Simulation summary

| Formula | Symmetry | System | Method | Remark | Result | experimental value |
|---|---|---|---|---|---|---|
| NaCl-type indium(III) phosphide | - | -2.25% uniaxial strain along [111] | GGA-PBEsol | - | volume per atom 20.2 Å³/atom | unstrained InP (F-43m): volume 25.41 Å³/atom (diffraction) |
| Ca1 Mg1 O4 Sr2 | Cmmm | - | r²SCAN | - | electron band mass 0.36 m0 | - |
| CuHg2AlS4 | I-4 | - | r²SCAN+D3(BJ)-ATM | - | enthalpy of formation -0.65 eV/atom | - |
| Ba1 O3 Pd1 | C2/m | - | GGA-PBEsol | doubtful | electron band mass 1.07 m0 | - |
| RbSrTlCl6 | P312 | on the lattice of CsSrTlCl6 | r²SCAN+D4 | - | calculated direct band gap 3.023 eV | - |
| Nb1 Pt1 S2 Se2 | P-3m1 | - | r²SCAN+D3(BJ) | - | mass per unit volume 6.778 g/cm³; average nearest-neighbour interatomic distance 2.494 angstrom; unit-cell edge length a 3.543 angstrom; c-axis length 11.50 angstrom; mean bond length between the Nb site and its 6 nearest neighbours 2.509 angstrom | - |
| Na2AgAuF4 | Pm | - | r²SCAN | - | bulk modulus B 61 GPa | - |
| CaAg4P2 | Cmmm | +1.6% biaxial strain in the (001) plane, other dimensions held | HSE | - | lowest zone-center optical phonon frequency (negative if imaginary) 61.33 1/cm | - |
| Al4N3P | P3m1 | - | DFT-LDA | - | mean density of states in a window of roughly ±0.2 eV centred on E_F 0.079 states/eV per atom | - |
| HgZn3Se3Te | P3m1 | - | GGA-PBEsol | - | lowest zone-center optical phonon frequency (negative if imaginary) 24.89 1/cm; directionally averaged lattice thermal conductivity κ_L at room temperature 2.735 W/m·K; κ_lat ⊥ c at room temperature 3.335 W/m·K; orientation-averaged phonon thermal conductivity at room temperature for isotopically pure material 2.792 W/m·K | - |
| Br4 Cl2 Cs1 Li1 Sn1 | C2 | - | rev-vdW-DF2 | doubtful | directionally averaged hole effective mass (harmonic mean) 3.962 m0 | - |
| ordered Mo0.25W0.75O3 | Pm | +1.6% biaxial strain in the (001) plane, other dimensions held | PET-MAD-S 1.6 (machine-learned potential) | - | strain energy 7.229 meV/atom; mean in-plane stress σ_∥ (positive = tensile) 4.982 GPa | - |